First-principles data

When TiN (titanium nitride) (at 10 GPa) is calculated with GGA-PBE, the calculated band gap E_g is 0.00 eV. In experiments on TiN (rock-salt (B1), Fm-3m) at ambient pressure, the band gap is 0 eV (a metal, no gap).
When hexagonal boron nitride (+3.6% uniaxial strain along [1-100]) is calculated with LDA (VWN), the calculated band gap E_g is 3.21 eV. Measurements on unstrained BN (hexagonal, P63/mmc) find a band gap of 6.4 eV (approximate).
When monoclinic LiYO2 (-3.6% uniaxial strain along [010], other dimensions held) is calculated with GGA-PBEsol, the calculated band gap E_g is 4.28 eV.
We ran GW (G0W0 from PBE) on Pb2ZrTiO6 (space group P4mm) (-3% biaxial strain in the (100) plane) and found that its calculated band gap E_g is 3.42 eV.
We ran GGA-PBE on tetragonal YAg2 (space group I4/mmm) (+0.75% shear strain between [110] and [001]) and found that its calculated band gap E_g is 0.00 eV.
We ran HSEsol on ScInO3 (space group R32) and found that its calculated band gap E_g is 4.43 eV.
We ran TPSS on tetragonal Al2AsSb (space group P4/mmm) and found that its calculated band gap E_g is 0.00 eV.
We ran LDA on trigonal CoAl2 (space group P-3m1) (spins alternating (10-10) planes) and found that its calculated band gap E_g is 0.00 eV.
We ran HSE06@PBE on NaNbO3 (space group Amm2) and found that its calculated band gap E_g is 3.93 eV. In the lab, NaNbO3 (Pbcm) shows a band gap of 3.4 eV (approximate typical value).
When FeAl2B6 (space group C2/m) is calculated with GGA-PBEsol, the calculated band gap E_g is 0.00 eV.
When monoclinic SnHfSiO6 (space group P2) (on the lattice of SnGeSiO6) is calculated with PBE0@PBE, the calculated band gap E_g is 5.75 eV.
We ran GGA-PBEsol on NaCl-type magnesium telluride (+1% biaxial strain in the (001) plane) and found that its calculated band gap E_g is 0.35 eV. When unstrained MgTe (phase not stated) is measured, the band gap is 3.49 eV.
We ran GFN1-xTB (tight binding) on 8H-silicon carbide (+0.8% biaxial strain in the (10-10) plane) and found that its calculated band gap E_g is 2.07 eV. When unstrained SiC (8H, P63mc) is measured, the band gap is 2.86 eV (indirect, exciton gap).
When delafossite CuInO2 (space group R-3m) is calculated with GW (G0W0 from PBE), the calculated band gap E_g is 1.47 eV.
We ran HSE on trigonal Al6As2PSb3 (space group P31m) and found that its calculated band gap E_g is 0.90 eV.
When Bi2RuFeO6 (space group R3) (-1.5% uniaxial strain along [0001]) is calculated with r²SCAN, the calculated band gap E_g is 0.00 eV.
We ran HSE06@PBE on monoclinic GeSiN2O (space group P21) (-2.4% biaxial strain in the (001) plane) and found that its calculated band gap E_g is 5.53 eV.
We ran r2SCAN+rVV10 on hexagonal WNbS4 (space group P-6m2) and found that its calculated band gap E_g is 0.00 eV.
We ran WC on orthorhombic La4Mn3FeSi4 (space group Pmm2) (+3% biaxial strain in the (001) plane, other dimensions held) (remark: doubtful) and found that its calculated band gap E_g is 0.00 eV.
We ran GGA-PBE on Hf2ZrC2N (space group P3m1) (+2.4% biaxial strain in the (0001) plane) and found that its calculated band gap E_g is 0.00 eV.
We ran GW (G0W0 from LDA) on hexagonal diamond silicon (space group P63/mmc) (+2.4% uniaxial strain along [0001], other dimensions held) (remark: doubtful: the step to a band edge, which was taken from another method's bands, may not hold here) and found that its calculated band gap E_g is 1.11 eV. In experiments on unstrained Si (4-layer polytype, P63/mmc), the band gap is 1.2 eV (optical transmission).
When a 2D form of InS (indium monosulfide) (on the lattice of InSe) is calculated with HSE, the calculated band gap E_g is 2.65 eV.
We ran GGA-PBEsol on orthorhombic CoCuGaSb (space group Pmc21) (+1% biaxial strain in the (001) plane) and found that its calculated band gap E_g is 0.00 eV.
When orthorhombic Ni3GeSi2 (space group Pmm2) (+1% biaxial strain in the (001) plane) is calculated with GGA-PBE, the calculated band gap E_g is 0.00 eV.